First-principles data

DFT (PBE) run on SnF2 [P42/mnm] finished: average volume per atom = 20 Å^3/atom [experimental value: SnF2 (P212121): volume = 18.11 Å³/atom (diffraction)]